First-principles data

Calculations on WO3 (space group P4/nmm) (+2% uniaxial strain along [110]) with DFT-PBEsol (remark: without LO-TO splitting) yield a highest phonon wavenumber at q = 0 (without LO–TO splitting) of 998 1/cm.

Calculations on orthorhombic silver lead aluminum arsenide AgPbAlAs2 (space group Pmmm, #47) with PET-OMat-S (machine-learned potential) (remark: without LO-TO splitting) yield a highest phonon wavenumber at q = 0 (without LO–TO splitting) of 306 1/cm.

Calculations on an atomically thin sheet of tin oxide SnO2 with DFT (r2SCAN) (remark: without LO-TO splitting) yield a highest phonon wavenumber at q = 0 (without LO–TO splitting) of 561 1/cm.

With DFT-PBEsol, we obtain for tetragonal NbNiAl2 intermetallic (space group I-4m2, #119) (remark: without LO-TO splitting) a highest phonon wavenumber at q = 0 (without LO–TO splitting) of 372 1/cm.

In experiments on ZrO2 (P42/nmc), the highest zone-centre phonon is 648 cm⁻¹ (tetragonal, powder, Raman spectroscopy). Calculations on tetragonal ZrO2 with PBEsol+SOC (remark: without LO-TO splitting) yield a highest phonon wavenumber at q = 0 (without LO–TO splitting) of 640 1/cm.

With PET-OMat-S (machine-learned potential), we obtain for rhombohedral ordered Sn1.5Ge1.5N4 (space group R3, #146) (remark: without LO-TO splitting) a highest phonon wavenumber at q = 0 (without LO–TO splitting) of 780 1/cm.

Calculations on orthorhombic Zn3PAs (space group Pmm2, #25) with MACE-MPA-0 (machine-learned potential) (remark: without LO-TO splitting) yield a highest phonon wavenumber at q = 0 (without LO–TO splitting) of 265 1/cm.

With DFT (r2SCAN), we obtain for rhombohedral barium lanthanum tantalum oxide Ba2LaTaO6 (space group R-3, #148) (+1.5% biaxial strain in the (0001) plane) (remark: without LO-TO splitting) a highest phonon wavenumber at q = 0 (without LO–TO splitting) of 767 1/cm.

With DFT-PBEsol, we obtain for monoclinic ScGaS2Se (space group P2/m, #10) (remark: without LO-TO splitting) a highest phonon wavenumber at q = 0 (without LO–TO splitting) of 362 1/cm.

Calculations on HfSSe (space group C2/m) (+0.75% shear strain between [010] and [001]) with PBE+D3(BJ) (remark: without LO-TO splitting) yield a highest phonon wavenumber at q = 0 (without LO–TO splitting) of 309 1/cm.

In the lab, unstrained HfO2 (monoclinic, P21/c) shows a highest zone-centre phonon of 774 cm⁻¹ (highest Raman-active mode, Raman spectroscopy). With PET-MAD-S 1.6 (machine-learned potential), we obtain for HfO2 (space group P42/nmc) (-1.2% biaxial strain in the (100) plane) (remark: without LO-TO splitting) a highest phonon wavenumber at q = 0 (without LO–TO splitting) of 692 1/cm.

In the lab, BaTiO3 (P4mm) at ambient pressure shows a highest zone-centre phonon of 519 cm⁻¹ (polycrystal, Raman). Calculations on tetragonal perovskite BaTiO3 (at 5 GPa) with DFT-PBE (remark: without LO-TO splitting) yield a highest phonon wavenumber at q = 0 (without LO–TO splitting) of 524 1/cm.

Calculations on InAlPAs (space group R3m) (on the lattice of InGaPAs) with DFT-PBEsol (remark: without LO-TO splitting) yield a highest phonon wavenumber at q = 0 (without LO–TO splitting) of 378 1/cm.

As measured, Ge (P63/mmc) has a highest zone-centre phonon of 299 cm⁻¹ (4-layer polytype, powder, Raman). Calculations on hexagonal-diamond Ge with GFN1-xTB (tight binding) (remark: without LO-TO splitting) yield a highest phonon wavenumber at q = 0 (without LO–TO splitting) of 230 1/cm.

Calculations on rhombohedral silver sodium oxide AgNa7O4 (space group R-3m, #166) with DFT-PBEsol (remark: without LO-TO splitting) yield a highest phonon wavenumber at q = 0 (without LO–TO splitting) of 507 1/cm.

Calculations on orthorhombic strontium titanium tin oxide Sr2TiSnO6 (space group Pmm2, #25) with DFT-PBE (remark: without LO-TO splitting) yield a highest phonon wavenumber at q = 0 (without LO–TO splitting) of 732 1/cm.